Calculations on D022 tantalum trialuminide (I4/mmm, tetragonal) (-3.6% biaxial strain in the (110) plane) with GGA-PBEsol (remark: doubtful) yield a λ_ep of 0.095 and an electron mean free path (EMFP) at room temperature of 38.59 nm.
With PET-OMAD-S (machine-learned potential), we obtain for Al2SbP (P3m1, trigonal) a B_0 of 63 GPa.
With PET-OMat-S (machine-learned potential), we obtain for TiTaCu2 (Pmmm, orthorhombic) a Hill-averaged shear modulus G_H of 39.60 GPa, a Young's modulus (Voigt–Reuss–Hill average) of 108.5 GPa, an isotropic Poisson ratio (VRH) of 0.371, a polycrystalline longitudinal sound velocity of 4.375 km s⁻¹, an aggregate shear-wave velocity V_S of 1.984 km s⁻¹ and a θ_D from the mean sound velocity of 271.9 K.
With r2SCAN meta-GGA, we obtain for AlB2-type zirconium boride (P6/mmm, hexagonal) a basal-plane resistivity due to electron-phonon scattering at room temperature of 4.873 μΩ cm, a phonon-limited resistivity along the c axis at room temperature of 5.948 μΩ cm, a λ_ep of 0.127 and an electron mean free path (EMFP) at room temperature of 47.13 nm. Experimentally, it has a resistivity of 9.2 μΩ cm (hexagonal) and a resistivity of 9 μΩ cm.
With GGA-PBEsol, we obtain for Cd4Te3Se (P-43m, cubic) a Hill-averaged shear modulus G_H of 14.33 GPa, a Young's modulus (Voigt–Reuss–Hill average) of 38.77 GPa, a maximum zone-centre phonon frequency ω_max of the modelled cell of 165.9 cm⁻¹, a mixing enthalpy with respect to F-43m CdTe and F-43m CdSe of 9.787 meV/atom, an isotropic Poisson ratio (VRH) of 0.353 and a polycrystalline longitudinal sound velocity of 3.297 km s⁻¹.
Calculations on hcp La (P63/mmc) (-2.25% biaxial strain in the (10-10) plane) with PBEsol+SOC yield a density of states N(E) averaged over approximately E_F ± 0.2 eV of 1.823 states/eV per atom.
Calculations on KZnP (P6_3/mmc, hexagonal) with HSE06 hybrid DFT yield a theoretical minimum vertical band gap of 1.685 eV.
With GGA-PBEsol, we obtain for AuCuAl2 (P3m1, trigonal) a B_0 of 118 GPa.
With MACE-MPA-0 (machine-learned potential), we obtain for WGeC2 (R3m) (remark: without LO-TO splitting) a highest-frequency Γ mode without LO–TO splitting of 571 cm⁻¹.
With GGA-PBE, we obtain for B2 ZrRu (Pm-3m, cubic) a volume per atom of 17.5 A^3/atom. In experiments on it, the volume is 17.16 Å³/atom (diffraction).
Calculations on tetragonal titanium(II) hydride with PET-OMat-S (machine-learned potential) yield a volume per atom of 7.2 A^3/atom. Experimentally, TiH2 (I4/mmm) has a volume of 7.25 Å³/atom (diffraction).
With GGA-PBEsol, we obtain for Ni4GeSi3 (R3, rhombohedral) an E_f of -0.42 eV per atom.